First-principles data

HSE06@PBE gives a (110)-oriented surface of NaCl-type magnesium selenide (9.7 Å slab) an electron affinity of 3.78 eV.
MACE-MPA-0 (machine-learned potential) gives a neutral Te-site vacancy (V$_{\mathrm{Te}}$) (site 2 of 5) in Mg$_{2}$Cd$_{3}$Te$_{5}$ [Cm] (30-atom host supercell, chemical potentials taken from the elemental phases) an E$_{form}$ of 3.22 eV.
MS2 gives a (11-20)-oriented surface of RuCoAl$_{4}$ [R-3m] (4.0 Å slab) a work function φ of 4.25 eV.
r²SCAN predicts that a two-dimensional (2D) nanosheet of TiSnS$_{2}$Se$_{2}$ has a near-Fermi-level density of states (DOS, window half-width ≈ 0.4 eV) of 0.186 states/eV per atom.
r2SCAN+rVV10 predicts that a sheet of WMoSe4 [C2/m] (1 layer) has a mean NN distance of 2.530 Å, a thickness between the outermost atoms of 3.329 Å, a length of lattice vector a of 3.306 Å and a cell length b of 5.728 Å.
WC gives pyrite-type palladium diselenide a near-Fermi-level density of states (DOS, window half-width ≈ 0.4 eV) of 0.577 states/eV per atom.
GGA-PBE gives HfZrTi2O8 [Imm2] (remark: doubtful: it includes the strain energy of another functional's geometry) an enthalpy of formation of -3.18 eV per atom.
PW91 predicts that LaNi$_{2}$Ge$_{2}$ [I4/mmm] (remark: doubtful: it includes the strain energy of another functional's geometry) has an enthalpy of formation of -0.62 eV per atom.
r2SCAN+D3(BJ) predicts that a two-dimensional (2D) nanosheet of Si$_{3}$As$_{2}$P has an electron affinity of 3.88 eV.
GGA-PBEsol gives Si on the P site (Si$_{\mathrm{P}}$) (site 2 of 2) in In$_{5}$P$_{2}$As$_{3}$ [Cm] (site fraction 1/6) (remark: doubtful) a substitution energy of 1.43 eV.
GGA-PBEsol gives Sb on the Zn site (Sb$_{\mathrm{Zn}}$) (site 1 of 2) in CdZnS$_{2}$ [P3m1] (site fraction 1/8) (remark: doubtful: the moment doesn't fit the electron count, so bands are partly filled on this k-mesh) a net μ$_{spin}$ per cell of 0.779 μB and a largest on-site spin moment of 0.194 μB.
LDA predicts that a neutral Ga-site vacancy (V$_{\mathrm{Ga}}$) in InGaN$_{2}$ [R3m] (calculated in a cell of 28 atoms) (remark: doubtful: the moment doesn't fit the electron count, so bands are partly filled on this k-mesh) has a net μ$_{spin}$ per cell of 2.897 μB and a largest on-site spin moment of 0.628 μB.
PBE0@PBE gives a two-dimensional (2D) nanosheet of Ge$_{2}$AsP [Cm] (number of layers: 1) (remark: doubtful) an electron affinity of 3.14 eV.
LAK predicts that GeSi$_{2}$N$_{4}$ [P2$_{1}$/m] has a calculated VBM–CBM gap of 4.63 eV.
MACE-MPA-0 (machine-learned potential) gives Ga2TeSSe [Cc] a G$_{VRH}$ of 17.78 GPa, a modulus of elasticity (Hill average) of 44.56 GPa, a highest phonon frequency at q = 0 for the cell used in the calculation of 290.6 cm-1, an excess enthalpy over a mechanical mixture of Cc Ga$_{2}$S$_{2}$Se and Cc Ga$_{2}$Te$_{2}$Se of 26.99 meV/atom, a ν (Hill average) of 0.253 and a longitudinal sound velocity v$_{l}$ (polycrystalline) of 3.430 km s⁻¹.
Experimentally, RuO2 (P42/mnm) has a work function of 4.9 eV. GGA-PBE predicts that a (001)-oriented surface of rutile ruthenium oxide (6.2 Å slab) has a work function φ of 4.53 eV.
LDA predicts that a two-dimensional (2D) nanosheet of Sb$_{2}$SeTe$_{2}$ [Pm] (2-layer stack) (remark: doubtful) has an electron affinity of 4.65 eV.
In the lab, ZnP2 (P43212) shows a volume of 19.82 Å³/atom (diffraction). GGA-PBE predicts that black zinc diphosphide has a volume of 20.2 Å³ per atom.
GGA-PBEsol predicts that a (100)-oriented surface of V$_{3}$B$_{4}$ [Immm] (4.4 Å slab) has a work function φ of 4.75 eV.
GGA-PBEsol predicts that SnGe [I-4m2] has a near-Fermi-level density of states (DOS, window half-width ≈ 0.4 eV) of 0.133 states/eV per atom.
GGA-PBEsol predicts that CdZn$_{5}$O$_{6}$ [P3m1] has a calculated HOMO-LUMO energy gap ΔE$_{HL}$ of 0.154 eV.
EAM (force field) predicts that CoAg$_{2}$Cu [P4mm] has a second-order elastic constant C$_{44}$ of 63.31 GPa, a ν (Hill average) of 0.353, a longitudinal sound velocity v$_{l}$ (polycrystalline) of 4.296 km s⁻¹, a polycrystalline transverse sound velocity of 2.050 km s⁻¹ and a Debye temperature from elastic constants of 281.2 K.
r²SCAN gives neutral Si on the Ni site (Si$_{\mathrm{Ni}}$) in PtPd$_{3}$Ni$_{2}$Si$_{3}$ [Amm2] (calculated in a cell of 36 atoms) a near-Fermi-level density of states (DOS, window half-width ≈ 0.4 eV) of 0.224 states/eV per atom.
As measured, BaSnF4 (P4/nmm) has c = 11.281 Å (298 K, neutron powder diffraction). PBE+D3(BJ) gives t-barium tin tetrafluoride (remark: doubtful) a c lattice constant of 10.88 Å and a mean spacing of neighbouring layers of 10.88 Å.
PET-OMat-S (machine-learned potential) predicts that a neutral Si-site vacancy (V$_{\mathrm{Si}}$) (next to 2 Hf, 4 Si and 2 Ti) in HfTi$_{3}$Si$_{8}$ [Amm2] (36-atom host supercell, chemical potentials taken from the elemental phases) has an E$_{form}$ of 1.38 eV.
GGA-PBEsol predicts that the (001) surface of rutile GeO2 [P42/mnm] (5.8 Å film) has an electron affinity of 5.82 eV.
r²SCAN predicts that a neutral Zr-on-Ni antisite (16-fold site) in ZrNi5 [F-43m] (24-atom cell, Zr-rich) (remark: doubtful: it includes the strain energy of another functional's geometry) has an E$_{form}$ of -0.96 eV.
r²SCAN predicts that Cd on the Mg site (Cd$_{\mathrm{Mg}}$) in CaMg$_{4}$Y [F-43m] (site fraction 1/16) has a substitution energy of -0.51 eV.
r²SCAN predicts that a (010)-oriented surface of VCoSi [Pnma] (7.0 Å slab) (remark: doubtful: it includes the strain energy of another functional's geometry) has a surface energy per unit area of 3.24 J/m^2.
GGA-PBEsol gives Ge on the Al site (Ge$_{\mathrm{Al}}$) (site 2 of 5) in WCrAl$_{10}$ [P312] (site fraction 1/30) a near-Fermi-level density of states (DOS, window half-width ≈ 0.4 eV) of 0.261 states/eV per atom.
PET-OMat-S (machine-learned potential) gives the (110) surface of MnFePdNi [Pmm2] (8.5 Å film) a surface energy per unit area of 1.60 J/m^2.
GGA-PBE gives Ge$_{2}$SbGaTe$_{5}$ [P3m1] a near-Fermi-level density of states (DOS, window half-width ≈ 0.4 eV) of 0.334 states/eV per atom.